Simulation summary

According to HSEsol, Zn8Cd3PbTe12 in P1 has a magnetic moment of 0.00 μB/atom. At the the study of adsorption in BEEF-vdW (on RPBE's structures) level, the (1 3 0) facet of AlHf3O in Cmcm (slab: large) shows a spread of the adsorption energy of H over BEEF-vdW's ensemble of 0.08 eV. At the r²SCAN level, Heusler InMnNi2 shows a density of 8.71 g/cm³, an energy above competing phases of 49 meV/atom, a cohesive energy of 3.94 eV/atom and a states at Fermi level of 0.83 per eV per atom. Experimentally, Ga2Te3 (defect zincblende, F-43m) has a band gap of 1.35 eV. At the G0W0 with spin-orbit coupling level, digallium tritelluride in Cc shows a calculated band gap of 1.43 eV. According to r²SCAN, Zr2CTe in R3m has a bulk modulus of 141 GPa. At the r2SCAN+U level, Mn3Na2O7 in P-1 shows a free energy of adsorbed OH of 1.23 eV, an overpotential of oxygen evolution of 0.84 V, a free energy of the step from OH to O of 2.07 eV and a distance from 1.6 eV of the free energy of the step from OH to O of 0.47 eV. According to r²SCAN, Pt3Mg2Ca in P6/mmm has a density of 9.93 g/cm³, a cohesive energy of 4.57 eV/atom and a states at Fermi level of 0.426 per eV per atom. According to r2SCAN+rVV10, Sn16Zn15TcSb16P16 in P1 has a bulk modulus of 61 GPa. According to r²SCAN, interstitial O in Hf2NbIn in Cmcm has a binding energy of one added O atom of 5.07 eV, a volume that one added O atom takes up of 3.3 Å³ and a change of the cell's net moment with one O atom added of 0.00 μB. According to r2SCAN+rVV10, Y6GeS4 in Cmcm has a volume of 22.6 Å³/atom. At the G₀W₀@r2SCAN level, high-temperature barium metasilicate shows a calculated excess of the least direct gap over the band gap by G0W0, before the exciton of 0.10 eV. At the r²SCAN level, the (2 -1 1) facet of PbSr3I8 in P-1 shows a surface energy of 0.15 J/m2. At the r²SCAN level, Pu5AsS4 in I4/m shows a volume of 23.6 Å³/atom. According to r²SCAN, Ga2BiP in I-42d has a volume of 25.3 Å³/atom. According to r2SCAN+U, Fe5Na3O9 in C2/c has a bulk modulus of 95 GPa. According to r2SCAN+rVV10, the (10-2) surface of Bi4P3Te in Pm has a surface energy of 0.41 J/m2. At the r²SCAN level, Ga6RhFe5 in Cmmm shows a bulk modulus of 146 GPa. At the r2SCAN+rVV10 level, Sn3Ca in Pm-3m shows a shear modulus of 28 GPa and a Young's modulus of 71 GPa. According to r²SCAN, the (101) surface of L10 CuAu in P4/mmm has an adsorption energy of whole NH3 in r2SCAN of -0.51 eV. At the HSE level, Be15InGe16P32 in P-4 shows a magnetic moment of 0.00 μB/atom. At the r²SCAN level, ZnYAsO in P4/nmm shows a magnetic moment of 0.00 μB/atom. At the r²SCAN level, the (2 0 -1) facet of PdY3Si3 in C2/m (remark: on (20−1), next to Y) shows an energy of H2's fragments side by side in r2SCAN of -0.51 eV. At the r2SCANh level, BiLa3Se6 in Pnnm shows a formation energy of -1.91 eV/atom. When CaSeO4 (I41/a) is measured, the density is 3.93 g/cm³ (tetragonal). According to HSE, calcium selenate in I41/a has a calculated least direct gap of 5.96 eV, a density of 4.05 g/cm³ and an energy above competing phases of 13 meV/atom. Measurements on InAs (F-43m) find a band gap of 0.36 eV (zinc blende). According to G₀W₀@HSE06, ZB indium(III) arsenide (start: HSE06) has a least direct gap by G0W0 from HSE06 of 0.52 eV and an excess of the least direct gap over the band gap by G0W0 from HSE06 of 0.00 eV. At the r²SCAN level, ZnBe2Te3 in Imm2 shows a density of 5.26 g/cm³, an energy above competing phases of 10 meV/atom and a cohesive energy of 3.13 eV/atom. At the HSE level, InZnPTe in R3m shows a calculated least direct gap of 1.33 eV. According to r²SCAN, Ti7ZrN8 in Fm-3m has a volume of 9.8 Å³/atom. According to r²SCAN, uranyl pyrovanadate in P21/c has a bulk modulus of 41 GPa. At the a hybrid's calculation of manganese's light (HSE06 ΔSCF on r2SCAN+U's structure, scaled to measurement) level, Ca4NF5 in Immm shows an energy of Mn²⁺'s emission of 2.204 eV. According to r²SCAN, A15 V3Pt in Pm-3n has a bulk modulus of 212 GPa. At the r²SCAN level, a sodium interstitial defect in CsC2N5 in C2/c shows a voltage for one added Na atom of -0.24 V, a volume that one added Na atom takes up of 11.6 Å³ and a change of the cell's net moment with one Na atom added of 1 μB.